Task: estimate the r²SCAN+D3 result for Cu3I4 (P-43m).
Answer: total magnetic moment per atom 0.00 Bohr magnetons per atom

Q: What does r²SCAN+rVV10 give for NaVCl3 (Pnma)?
A: The crystallographic density Dx is 2.92 g/cm^3 and the cohesive energy is 3.89 eV atom⁻¹.

Experimentally, NbSeBr3 (P2/c) has a volume of 28.31 Å³/atom (293 K, diffraction).
Task: estimate the DFT (r2SCAN) result for NbSeBr3 (P2/c).
Answer: atomic volume 30.5 Å³/atom

Task: estimate the DFT (r2SCAN) result for AlW3N6 (C2/m).
Answer: heat of formation -0.69 eV atom⁻¹